crystal, symmetry, system, functional, result, measured
C15b ZrNi5, -, -, DFT-PBE, unit-cell parameter a 6.707 angstrom, a = 6.72 Å
Pt2Al3, No. 164, -, DFT-r2SCAN, unit-cell parameter a 4.207 angstrom; c 5.194 angstrom, "a = 4.207, c = 5.173 Å (Ni2Al3 type, powder XRD with LaB6 standard)"
FePd, R-3m, -, DFT-PBE, unit-cell parameter a 2.722 angstrom; c 13.04 angstrom; density ρ 9.662 g/cc; mean nearest-neighbour (NN) spacing 2.682 angstrom; closest atom–atom distance 2.682 angstrom, -
Zn2HfSnO6, No. 146, -, DFT-PBE, unit-cell parameter a 5.340 angstrom; c 14.41 angstrom, -
W2MoSi6, No. 21, -, DFT-r2SCAN, unit-cell parameter a 4.583 angstrom; b-axis lattice constant 7.943 angstrom; c 6.599 angstrom, -
Sr2H3I, No. 164, -, DFT-PBE, unit-cell parameter a 4.243 angstrom; c 7.703 angstrom; density ρ 4.219 g/cc; mean nearest-neighbour (NN) spacing 2.672 angstrom; closest atom–atom distance 2.465 angstrom, "a = 4.26, c = 7.749 Å"
Ag2O, No. 67, "substitutional Ni impurity at the Ag site (Ni_Ag) (site 1 of 2), +1.6% biaxial strain in the (110) plane, 1/16 doping", DFT-PBEsol, "unit-cell parameter a 6.310 angstrom; b-axis lattice constant 6.758 angstrom; c 4.794 angstrom; ⟨d_NN⟩ (dopant site, 2-fold coordination) 1.775 angstrom; relative change in mean atomic volume -2.661 %", -
SbBr3, No. 12, "substitutional Te impurity at the Br site (Te_Br) (site 2 of 2), 1/24 substitution", PBE+D3(BJ), "unit-cell parameter a 7.007 angstrom; b-axis lattice constant 12.11 angstrom; c 6.756 angstrom; ⟨d_NN⟩ (dopant site, 2-fold coordination) 2.949 angstrom; relative change in mean atomic volume -0.071 %", -